Computed values

| formula | symmetry | system | experiment | functional | remark | result |
|---|---|---|---|---|---|---|
| intermetallic CrAl | Pm3̄m | - | - | GGA-PBEsol | not the ground state | DOS within ~0.2 eV of EF 0.538 states/eV per atom; ⟨vF⟩ 3.685 10⁵ m/s; spin polarization near the Fermi level -20.21 %; largest on-site spin moment 2.470 μB |
| intermetallic WVIr₂ | P4/mmm | - | - | r²SCAN | - | DOS within ~0.2 eV of EF 0.753 states/eV per atom; ⟨vF⟩ 4.921 10⁵ m/s; isotropically averaged Drude plasma energy 7.120 eV; ħω_p,ab 7.437 eV; ωp ∥ c 6.441 eV; orientation-averaged ρλ product 6.530 10⁻¹⁶ Ω m² |
| 1T-VTe₂ | P3̄m1 | -4.5% biaxial strain parallel to (0001) | - | r2SCAN+rVV10 | - | DOS within ~0.2 eV of EF 0.580 states/eV per atom; ⟨vF⟩ 2.376 10⁵ m/s; spin polarization near the Fermi level 70.07 %; largest on-site spin moment 1.562 μB |
| intermetallic V₂CuAl | I4/mmm | - | - | GGA-PBEsol | - | DOS within ~0.2 eV of EF 0.744 states/eV per atom; ⟨vF⟩ 3.433 10⁵ m/s; isotropically averaged Drude plasma energy 4.799 eV; ħω_p,ab 5.479 eV; ωp ∥ c 3.007 eV; orientation-averaged ρλ product 9.226 10⁻¹⁶ Ω m² |
| YAgSn | F-43m | - | - | OFR2 | - | DOS within ~0.2 eV of EF 0.116 states/eV per atom |
| tungsten phosphide (WP₂) | C2/m | ε_[100] = -3%, uniaxial | - | HSEsol | - | DOS within ~0.2 eV of EF 0.152 states/eV per atom; strain energy 18.90 meV atom⁻¹; tension-positive uniaxial stress -14.48 GPa |
| tetragonal perovskite SrRuO₃ | I4/mcm | ε_[001] = -2%, uniaxial | unstrained SrRuO3 (Pnma): ordered moment 1.4 μB (for Ru, neutron powder diffraction) | AM05 | - | DOS within ~0.2 eV of EF 0.619 states/eV per atom; spin polarization near the Fermi level -14.44 %; largest on-site spin moment 0.976 μB |
| Ca3InO | Pm-3m | - | - | LAK | - | DOS within ~0.2 eV of EF 0.608 states/eV per atom |